Calculated properties

Nb2CN (space group R-3m), +0.75% (10-10) biaxial strain / PBEsol / electronic density of states near the Fermi level (within about 0.2 eV) 0.316 states/eV per atom / average band velocity magnitude at EF 7.199 10⁵ m/s / elastic strain energy 2.077 meV/atom / direction-averaged in-plane stress σip (positive for tension) 4.386 GPa
MnWO4 (space group Cmmm) / PBE (remark: without LO-TO splitting) / highest optical phonon frequency at Γ 673 cm⁻¹; vs experiment: MnWO4 (wolframite, P2/c): highest zone-centre phonon = 885 cm⁻¹ (298 K, highest Raman-active mode, Ag; infrared modes not listed, Raman spectroscopy)
LaAlO3 (space group I4/mcm) / r2SCAN (remark: doubtful: it includes the strain energy of another functional's geometry) / energy relative to the Pm-3m phase -1.69 meV/atom
NaCl-type lutetium bismuthide, [111] axis strained uniaxially by -0.8% / PBEsol / calculated energy band gap 0.00 eV; vs experiment: unstrained LuBi (Fm-3m): band gap = 0 eV (metallic, no gap)
W2S3Se, sheet / r2SCAN (remark: doubtful) / valence band maximum below the vacuum level 5.51 eV
La2Mn2N3Cl3 (space group P-6m2) / r2SCAN / magnetization M 0.76 Bohr magnetons per atom
Ge3Si (space group P63mc), -1.6% biaxial strain in the (0001) plane / PBE / calculated smallest direct gap 0.382 eV
MnNbBi2 (space group P-3m1) / PET-OMat-S (machine-learned potential) / isotropic shear modulus μ (Hill approximation) 24.15 GPa / aggregate Young's modulus Y (VRH) 63.24 GPa / second-order elastic constant C11 63.91 GPa / second-order elastic constant C12 43.85 GPa / second-order elastic constant C13 51.08 GPa / second-order elastic constant C33 92.26 GPa
ZnGeN2 (space group R3m) / LDA / enthalpy of formation -0.34 eV atom⁻¹
W5Ta5N12 (space group P321), +4.5% [11-20]/[1-100] shear strain / MACE-MPA-0 (machine-learned potential) / elastic strain energy 6.829 meV/atom / shear stress τ 4.475 GPa
GaScZnC2 (space group P-4m2) / SevenNet-0 (machine-learned potential) / isotropic shear modulus μ (Hill approximation) 48.02 GPa / aggregate Young's modulus Y (VRH) 129.2 GPa / second-order elastic constant C11 183.6 GPa / second-order elastic constant C12 163.3 GPa / second-order elastic constant C13 83.64 GPa / second-order elastic constant C33 226.6 GPa
TiO2 (space group Fd-3m), -0.8% uniaxial strain along [001] / PBE / volume 24.7 Å3/atom; vs experiment: unstrained TiO2 (P42/mnm): volume = 10.38 Å³/atom (diffraction)